DFT results

Calculations on TlSe-type InGaTe2 (I4/mcm) with HSE06 hybrid DFT yield a computed minimum direct energy gap of 0.227 eV.
With DFT-LDA, we obtain for palladium gallium fluoride (PdGa₂F₈) (C2/m) (remark: doubtful: it includes the strain energy of another functional's geometry) a formation energy from the elements of -2.16 eV atom⁻¹.
Calculations on orthorhombic perovskite strontium zirconium trioxide (Pnma) ((100) biaxial strain, ε = +3%) with PET-OMat-S (machine-learned potential) yield an E_strain of 20.70 meV per atom and a mean in-plane normal stress in the tension-positive convention of 7.404 GPa.
Calculations on sodium scandium tungsten oxide (NaScW₂O₈) (P-3m1) with DFT-LDA (remark: doubtful) yield a direction-averaged hole mass mh (harmonic mean) of 4.176 mₑ.
Calculations on tantalum hafnium chromium nitride (Ta₂Hf₃CrN₆) (C2/m) with r2SCAN meta-GGA yield a V/N of 11.0 Å³/atom.
With r2SCAN meta-GGA, we obtain for Ru3AgCu2 (P3m1) a mass density of 10.87 g/cc, an average nearest-neighbor distance of 2.574 Å, a lattice parameter a of 2.681 Å, a c-axis lattice parameter of 13.21 Å and an average Ru-site bond length (12 nearest neighbors) of 2.690 Å.
With r²SCAN+rVV10, we obtain for intermetallic TaPd₂Al (P6₃/mmc) a computed energy band gap of 0.00 eV.
Calculations on CoNi2Ag3Sn6 (Pm) with r2SCAN meta-GGA yield a V/N of 19.5 Å³/atom.
With DFT (PBEsol), we obtain for intermetallic Au₂CuSn (Fm-3m) (remark: without LO-TO splitting) a highest Γ-point phonon frequency of 129 cm⁻¹.
With DFT-LDA, we obtain for intermetallic VCrPt₆ (P4/mmm) a near-Fermi-level density of states (DOS, window half-width ≈ 0.2 eV) of 0.995 states/eV per atom, a spin polarization near the Fermi level of 56.83 % and a maximum site-projected spin moment of 2.900 μ_B.
With N12, we obtain for C₁₂H₈Br₂CuN₄ (P-1) (remark: doubtful: it includes the strain energy of another functional's geometry) a formation energy from the elements of 0.01 eV atom⁻¹.
Calculations on Mn2O3 (Ia-3) with DFT-LDA yield a V/N of 9.7 Å³/atom. Experiment gives it a volume of 10.48 Å³/atom (diffraction).
With v2-sregTM, we obtain for Sn₂Nb₂S₇Se (P3m1) (external pressure of 1 GPa) a near-Fermi-level density of states (DOS, window half-width ≈ 0.4 eV) of 0.351 states/eV per atom.
With r2SCAN meta-GGA, we obtain for NaIO₃ (sodium iodate) (Pm-3m) a computed energy band gap of 0.00 eV.
With rVV10, we obtain for C₁₂H₄N₄S₃ (Pna2₁) (remark: doubtful: the cell isn't fully relaxed; without LO-TO splitting) a highest Γ-point phonon frequency of 3147 cm⁻¹.
Calculations on Ca4Ir2RhPtN4 (Fmmm) with PET-OMat-S (machine-learned potential) yield a K0 of 107 GPa.